Computed values

monoclinic InPS2Se2 (space group C2, No. 5); PET-OMat-S+D3(BJ) (machine-learned potential); average volume per atom: 25.4 Å^3/atom
Hg4Mg8Te7SSe4 (space group P3m1); DFT-PBEsol; me*: 0.05 m_0
TiAuAl (space group P63/mmc), (11-20) surface, 4.4 Å film; DFT (LDA) (remark: doubtful: it includes the strain energy of another functional's geometry); γ_surf: 1.83 J/m^2
orthorhombic Rb2CoS2 (space group Ibam, No. 72), point defect Cs_{Rb}, sublattice concentration 1/12; mTASK (remark: not the ground state; doubtful: the run may have ended in a false, metastable or unconverged electronic or spin state); net magnetic moment of the simulation cell (spin only): 17.9 Bohr magnetons; largest local spin magnetic moment μ_spin: 2.612 Bohr magnetons
YGaF6 (space group Fm-3m); DFT-r2SCAN; calculated lowest direct bandgap: 7.613 eV
(001) orthorhombic CoNi2 surface (space group Immm, No. 71), thickness t = 11.0 Å; HISS (remark: doubtful: the cells may be in different spin or electronic states, so their differences needn't come from the stated change); magnetic moment per atom: 1.22 Bohr magnetons per atom
tetragonal Li4IrO4 (space group I4/m, No. 87); MACE-MPA-0 (machine-learned potential) (remark: not the ground state; doubtful: it relaxed to a cell whose proportions differ from the given one's by over 8%); formation enthalpy: -1.64 eV atom⁻¹
(110) cubic Rh2NiGe surface (space group Fm-3m, No. 225), thickness t = 8.3 Å; SOGGA (remark: doubtful: it includes the strain energy of another functional's geometry); γ_surf: 2.01 J/m^2
monoclinic Al2GaTe3 (space group C2/m, No. 12); DFT-r2SCAN; avg. distance from Al to its 6 NNs: 2.903 Å
(100) tetragonal Cs2TcBr4I2 surface (space group I4/mmm, No. 139), thickness t = 7.8 Å; MS-PBEl; workfunction: 5.38 eV
Nb2Pt, thin film exposing the (101) face, around 12 Å in thickness; DFT-HSE06; workfunction: 4.34 eV
A15 Nb3Ir, point defect Pb_{Nb}, sublattice concentration 1/24; DFT-r2SCAN; unit-cell parameter a: 5.163 Å; average bond length at the dopant site (14 nearest neighbors): 3.042 Å; relative variation of the volume per atom: 0.737 %
(110) tetragonal Sc2NiAl surface (space group P4/mmm, No. 123), thickness t = 4.5 Å; HSEsol (remark: doubtful: it includes the strain energy of another functional's geometry); γ_surf: 1.53 J/m^2
rock-salt AgCl (space group Fm-3m), (001) surface, 8.2 Å film; TPSS; ionization potential (IP): 5.43 eV; vs observed: AgCl (Fm-3m): ionisation energy = 6 eV (photoemission threshold)
cubic Cs2TlTiCl6 (space group Fm-3m, No. 225); CAM-B3LYP (remark: doubtful); calculated largest Eg near the Fermi energy: 3.251 eV; calculated E_gap (HOMO-LUMO): 0.707 eV
(100) monoclinic Ba2ThAg2Se5 surface (space group C2/m, No. 12), thickness t = 6.3 Å; HSE03; electron affinity (EA): 3.12 eV
(11-20) rhombohedral Mn2Fe2Co surface (space group R3m, No. 160), thickness t = 7.3 Å; DFT-PBEsol (remark: doubtful); density of electronic states g(E) within roughly 0.2 eV on either side of the Fermi level: 1.397 states/eV per atom; spin polarization ratio near the Fermi energy: -9.91 %; largest local spin magnetic moment μ_spin: 2.922 Bohr magnetons
Lu3Al5O12 (space group Ia-3d), Ti substituting for Lu, 1 in 12; DFT-r2SCAN; net magnetic moment of the simulation cell (spin only): 1 Bohr magnetons; largest local spin magnetic moment μ_spin: 0.831 Bohr magnetons
tetragonal BaY2O2 (space group I4/mmm, No. 139); r2SCAN+rVV10; density of electronic states g(E) within roughly 0.2 eV on either side of the Fermi level: 0.524 states/eV per atom
ErTiGe, (001) film, about 8 Å thick, with Y for the outermost Er; DFT-HSE06; density of electronic states g(E) within roughly 0.2 eV on either side of the Fermi level: 0.482 states/eV per atom
2H-molybdenum(IV) telluride (space group P63/mmc, No. 194), point defect Hf_{Mo}, sublattice concentration 1/8; TM (remark: doubtful: it includes the strain energy of another functional's geometry); substitution energy E_sub: -0.46 eV
tetragonal TiW2Al5 (space group P4/mmm, No. 123), neutral point defect Al_{W} (next to 12 Al), 32-atom simulation cell, with respect to the elemental phases; MACE-MPA-0 (machine-learned potential); E_form: 0.76 eV
tetragonal AgCu3Zn4 (space group P4/mmm, No. 123), point defect Au_{Cu} (site 3 of 3), sublattice concentration 1/12; vdW-DF3-opt2 (remark: doubtful: it includes the strain energy of another functional's geometry); substitution energy E_sub: -0.14 eV
cubic Cs2ThCl6 (space group Fm-3m, No. 225), point defect K_{Cs}, sublattice concentration 1/8; DFT-r2SCAN; unit-cell parameter a: 10.79 Å; average bond length at the dopant site (12 nearest neighbors): 3.770 Å; relative variation of the volume per atom: -1.069 %
(100) tetragonal Ag3Cu surface (space group P4/nmm, No. 129), thickness t = 8.5 Å; r2SCAN+D3(BJ)-ATM; γ_surf: 1.42 J/m^2
monoclinic Y2Al3Si2 (space group C2/m, No. 12); DFT-r2SCAN; average volume per atom: 19.0 Å^3/atom; vs observed: volume = 19.11 Å³/atom (293 K, diffraction)
BaZnP2O7 (space group P-1), Sr substituting for Ba, 1 in 4; DFT-r2SCAN; unit-cell parameter a: 5.308 Å; b: 7.283 Å; lattice constant c: 7.523 Å; average bond length at the dopant site (10 nearest neighbors): 2.821 Å; relative variation of the volume per atom: -2.142 %
triclinic Zr2Sn3S5Se5 (space group P1, No. 1), point defect Cl_{S} (site 1 of 5), sublattice concentration 1/10; r2SCAN+rVV10; substitution energy E_sub: -1.01 eV
SiBiTe3, point defect Ge_{Bi} in a sheet, sublattice concentration 1/6; PET-OMat-S+D3(BJ) (machine-learned potential); substitution energy E_sub: 0.45 eV
(100) tetragonal Cs2CuAuBr6 surface (space group I4/mmm, No. 139), thickness t = 3.8 Å; DFT-HSE06; electron affinity (EA): 4.74 eV
triclinic RuSi4P4 (space group P1, No. 1), point defect As_{P} (site 4 of 4), sublattice concentration 1/24; DFT-r2SCAN; unit-cell parameter a: 4.959 Å; b: 5.664 Å; lattice constant c: 6.190 Å; average bond length at the dopant site (4 nearest neighbors): 2.364 Å; relative variation of the volume per atom: 0.523 %
rhombohedral Ca3Au4Sn (space group R-3m, No. 166), point defect Ga_{Sn}, sublattice concentration 1/4; DFT-r2SCAN; unit-cell parameter a: 5.023 Å; lattice constant c: 24.61 Å; average bond length at the dopant site (14 nearest neighbors): 3.202 Å; relative variation of the volume per atom: -0.775 %